Calculated properties

According to optB88-vdW, rhombohedral Ba2GeI6 (No. 166) has a directional harmonic mean hole mass ⟨1/mh*⟩⁻¹ of 1.465 m_e, a modulus of rigidity (Hill average) of 6.92 GPa, a VRH Young's modulus of 18.44 GPa, an elastic stiffness coefficient c11 of 28.34 GPa and an elastic stiffness coefficient c12 of 12.67 GPa.
At the HSE06 level, anatase hafnia shows a computed electronic band gap of 6.10 eV. As measured, HfO2 (monoclinic, P21/c) has a band gap of 5.7 eV.
According to PET-MAD-S 1.6 (machine-learned potential), tetragonal ZnWO4 (zinc tungstate) (No. 88) has a V/N of 11.2 Å³/atom. Experiment gives ZnWO4 (P2/c) a volume of 11.03 Å³/atom (diffraction).
According to LC-ωPBE, cubic aluminium phosphide (+1.2% uniaxial strain parallel to [111]) has a computed minimum vertical band gap of 8.920 eV. Experimentally, unstrained AlP (F-43m) has a smallest direct gap of 3.62 eV (experimental value from Madelung's handbook).
According to WC, Ba2ZnF6 (P-3m1) has a CBM effective mass of 0.48 m_e.
According to PBEsol, tetragonal Cd2MgS2Se (No. 119) (under biaxial strain of +2.4% in the (001) plane, other dimensions fixed) has an E(ε) − E(0) of 9.738 meV atom⁻¹ and a mean in-plane stress σ∥ (positive = tensile) of 2.670 GPa.
At the PBEsol level, Pt3Au2 (P-3m1) (+3% biaxial strain in the (11-20) plane, other dimensions held) shows a min. optical phonon freq. at Γ (imag. as negative) of 16.91 cm-1.
At the r2SCAN0 level, orthorhombic barium zinc oxide Ba2ZnO3 (No. 71) shows a computed electronic band gap of 3.07 eV.
According to r2SCAN, CsRbOsO2F4 (Cm) has a min. optical phonon freq. at Γ (imag. as negative) of 55.49 cm-1, a ⟨ε∞⟩ of 2.570 and a directionally averaged long-wavelength refractive index of 1.603.
According to r2SCAN, SrAg2Si2 (I4/mmm) has a DOS within ~0.2 eV of EF of 0.286 states/eV per atom, an isotropically averaged Drude plasma energy of 5.369 eV, an in-plane Drude plasma frequency of 5.024 eV, an intraband plasma energy for polarisation parallel to the c axis of 5.998 eV, a direction-averaged resistivity scaling figure of merit (ρ0λ) of 15.38 10⁻¹⁶ Ω m² and a ρλ perpendicular to the c-axis of 17.40 10⁻¹⁶ Ω m².
According to DD-r2SCANH, wurtzite GaN (P63mc) (-2% biaxial strain in the (10-10) plane) has a computed electronic band gap of 3.73 eV. Experiment gives unstrained GaN (P63mc) a band gap of 3.4 eV (bulk).
At the PBEsol level, orthorhombic GeSi4C (No. 44) (keeping the SnSi4C lattice) shows a DOS within ~0.2 eV of EF of 0.137 states/eV per atom.
According to PET-OMat-S (machine-learned potential), tetragonal Ti3In intermetallic (No. 139) has a V/N of 18.2 Å³/atom.
At the rVV10 level, trigonal tantalum tungsten niobium sulfide TaWNb2S8 (No. 156) shows a min. optical phonon freq. at Γ (imag. as negative) of 13.81 cm-1.
At the PBEsol level, trigonal Al3P2As (No. 156) (+1.5% uniaxial strain parallel to [1-100]) shows an E(ε) − E(0) of 1.682 meV atom⁻¹ and a tension-positive uniaxial stress of 1.751 GPa.
At the PBEsol level, tetragonal RuSi (ruthenium monosilicide) (No. 129) (keeping the PtSi lattice) shows a net magnetic moment μ of 0.12 Bohr magnetons per atom.
According to r2SCAN+SOC, cubic ScZrW4 intermetallic (No. 216) has a computed electronic band gap of 0.00 eV.
According to PBEsol, hexagonal ZnBaOTe (No. 186) has an incompressibility of 48 GPa.
According to PBEsol+DMFT, cubic SbRh3 (No. 221) (biaxially strained by -1.2% in the (001) plane) has a largest paramagnetic-state d-shell local moment at long times of 0.058 μ_B, a largest instantaneous d-electron local moment of 1.225 μ_B and an effective mass enhancement of 1.161.
At the LDA+U level, orthorhombic rubidium copper iodide Rb3CuI2 (No. 71) shows a min. optical phonon freq. at Γ (imag. as negative) of 33.28 cm-1.
At the HSE06 level, cubic Ca2PtPd intermetallic (No. 225) (remark: without LO-TO splitting) shows an ω_max(Γ) of 222 cm-1.
According to rVV10, 3R-tantalum(IV) sulfide (-1% uniaxial strain parallel to [0001]) has a DOS within ~0.2 eV of EF of 0.821 states/eV per atom, a Fermi-surface average of vF of 2.470 10⁵ m/s, an E(ε) − E(0) of 0.349 meV atom⁻¹ and a tension-positive uniaxial stress of -0.584 GPa.
According to HSE06, Hf3Si2 (P4/mbm) (+1% biaxial strain in the (001) plane, other dimensions held) has a computed electronic band gap of 0.00 eV.
At the PBEsol level, BaPdO3 (P63mc) (-2.4% uniaxial strain along [11-20]) shows a min. optical phonon freq. at Γ (imag. as negative) of 82.54 cm-1, a ⟨ε∞⟩ of 5.792 and a directionally averaged long-wavelength refractive index of 2.407.